## SrHg (#166)
PBEsol+D3(BJ) results
volume: 28.5 A^3/atom
lab value: SrHg (Pm-3m): volume = 30.93 Å³/atom (diffraction)

## Sb2Te3 (Pnma), sheet, 3 layers
HSE06@PBE results
calculated direct gap E_g,dir: 0.824 eV

## Y2Zn17 (#166)
optB88-vdW results
near-Fermi-level density of states (DOS, window half-width ≈ 0.4 eV): 0.241 states/eV per atom

## LaYO3 (P3m1), neutral La vacancy, under +2% of biaxial strain in the (0001) plane, 30-atom cell
DFT (PBEsol) results
net μ_spin per cell: 2.999 μB
maximum local spin moment: 0.263 μB